First-principles data

With GGA-PBEsol, we obtain for Cs2BaPtO4 (space group I-4m2) (remark: without LO-TO splitting) an ω_max(Γ) of 681 cm^-1.

Calculations on La2PtAl3 (space group R-3m) (P = 2 GPa) with GGA-PBEsol (remark: without LO-TO splitting) yield an ω_max(Γ) of 333 cm^-1.

Calculations on Ba2AsI (space group R-3m) with GGA-PBEsol (remark: without LO-TO splitting) yield an ω_max(Γ) of 136 cm^-1.

With r²SCAN, we obtain for InGa5Sb6 (space group R3) (+1% equibiaxial strain in (0001)) (remark: without LO-TO splitting) an ω_max(Γ) of 214 cm^-1.

Calculations on fluorite-type PtAl2 (space group Fm-3m) (+1.2% uniaxial strain along [111]) with SevenNet-l3i5 (machine-learned potential) (remark: without LO-TO splitting) yield an ω_max(Γ) of 237 cm^-1.

With GGA-PBEsol, we obtain for Mg3SSe2 (space group Immm) (remark: without LO-TO splitting) an ω_max(Γ) of 261 cm^-1.

Calculations on WReS3Te (space group P3m1) (+1.12% shear, axes [0001] and [1-100]) with rVV10 (remark: without LO-TO splitting) yield an ω_max(Γ) of 405 cm^-1.

Calculations on CuAl5 (space group C2/m) with GGA-PBEsol (remark: without LO-TO splitting) yield an ω_max(Γ) of 351 cm^-1.

With r2SCAN+D3(BJ), we obtain for epsilon-InSe (space group P-6m2) (remark: without LO-TO splitting) an ω_max(Γ) of 229 cm^-1. Experiment gives InSe (P-6m2) a highest zone-centre phonon of 226 cm⁻¹ (Raman scattering).

With SevenNet-0 (machine-learned potential), we obtain for Sc2IrNi3 (space group R-3m) (remark: without LO-TO splitting) an ω_max(Γ) of 307 cm^-1.

With GGA-PBEsol, we obtain for LiAgAsCl6 (space group C2) (remark: without LO-TO splitting) an ω_max(Γ) of 327 cm^-1.

Calculations on SrAl2Te4 (space group I422) with GGA-PBEsol (remark: without LO-TO splitting) yield an ω_max(Γ) of 342 cm^-1.

With GGA-PBEsol, we obtain for KPbTlBr6 (space group P312) (remark: without LO-TO splitting) an ω_max(Γ) of 144 cm^-1.

Calculations on Ni5Sn (space group C2/m) with r²SCAN (remark: without LO-TO splitting) yield an ω_max(Γ) of 287 cm^-1.

With SevenNet-l3i5 (machine-learned potential), we obtain for MoP2 (space group C2/m) (P = 6 GPa) (remark: without LO-TO splitting) an ω_max(Γ) of 439 cm^-1.

With MACE-MPA-0 (machine-learned potential), we obtain for InGa5As6 (space group P31m) (ε_[11-20] = -3%, uniaxial) (remark: without LO-TO splitting) an ω_max(Γ) of 254 cm^-1.